Calculated properties

Crystal & Space group & Case & measured & Method & Mean atomic volume [Å³/atom] \\
\hline
CsCl-type NiMn & - & P = 1.5 GPa & NiMn (Pm-3m) at ambient pressure: volume = 13.23 Å³/atom (diffraction) & PBEsol & 12 \\
rock-salt SnSb & No. 225 & - & volume = 28.79 Å³/atom (diffraction) & r2SCAN+rVV10 & 29 \\